According to LDA, Al4As3Sb (Cm) (+1.5% biaxial strain in the (010) plane) has a calculated band gap of 1.0 eV. At the rSCAN level, ordered GaSb1.5P1.5As (Imm2) (remark: doubtful: the gap is so narrow that the bands may be crossed or inverted) shows a calculated smallest direct gap of 0.210 eV. At the PBE level, WSiC2 (P3m1) (-3% biaxial strain in the (0001) plane, other dimensions held) shows a density of states within about 0.2 eV of the Fermi level of 0.404 states/eV per atom, an energy relative to the unstrained cell of 37.30 meV/atom and a mean in-plane stress, positive in tension of -18.16 GPa. At the SevenNet-0 (machine-learned potential) level, Li2CuO2 (C2/c) shows a formation energy of -1.3 eV/atom. In experiments on Li2CuO2 (Immm), the formation enthalpy is -778.2 kJ/mol (powder, 298 K, oxide melt drop solution calorimetry). At the LDA level, Bi2InN3 (P-3m1) (remark: doubtful: it includes the strain energy of another functional's geometry) shows a formation energy of 0.4 eV/atom. According to LDA, CuSnO2 (P4mm) has a density of states within about 0.2 eV of the Fermi level of 0.483 states/eV per atom and a mean Fermi velocity of 3.014 10⁵ m/s. According to rev-vdW-DF2, Mo3ZrS8 (P-6m2) has a volume of 19 Å³/atom. At the PET-OMAD-S (machine-learned potential) level, Ta3Ti2C3Si2 (R3m) shows a shear modulus (Hill average) of 46.79 GPa, a Young's modulus (Hill average) of 129.8 GPa, an elastic constant C11 of 283.4 GPa, an elastic constant C12 of 126.4 GPa, an elastic constant C13 of 151.9 GPa and an elastic constant C33 of 314.0 GPa. According to PBEsol, CsCl-type CuZr (+1% biaxial strain in the (111) plane) has a lattice constant a of 3.238 Å, a density of 7.574 g/cm³, a mean distance to the nearest neighbour of 2.767 Å, a shortest distance from Cu to its first shell of neighbours of 2.767 Å, a longest distance from Cu to its first shell of neighbours of 2.816 Å and a strain normal to the (111) plane of -0.986 %. In experiments on unstrained CuZr (amorphous), the density is 7.404 g/cm³. In experiments on unstrained CuZr (CsCl type, Pm-3m), a = 3.262 Å. At the PBEsol level, RbSnBr3 (Pm-3m) shows a volume of 38 Å³/atom. At the rev-vdW-DF2 level, CrMo3O12 (Pm) shows a mean distance from the Cr site to its 5 nearest neighbours of 1.836 Å. According to PBE, ordered Ba0.5Sr0.5HfO3 (P4/mmm) (+0.8% biaxial strain in the (001) plane) has a volume of 15 Å³/atom. At the rev-vdW-DF2 level, Lu4Ti3O12 (R-3) shows an electron effective mass of 1.37 m_e. According to LDA, GeIn2S2Te2 (Imm2) has a density of states within about 0.2 eV of the Fermi level of 0.296 states/eV per atom. At the r2SCAN level, ordered Mg0.5Cd1.5CuO3 (P3m1) (+0.8% biaxial strain in the (0001) plane) shows a density of states within about 0.4 eV of the Fermi level of 0.267 states/eV per atom, an energy relative to the unstrained cell of 0.530 meV/atom and a mean in-plane stress, positive in tension of 0.949 GPa. At the PBE level, a nanosheet of Mn2VSbSe5 shows a magnetic moment of 1.3 μB/atom.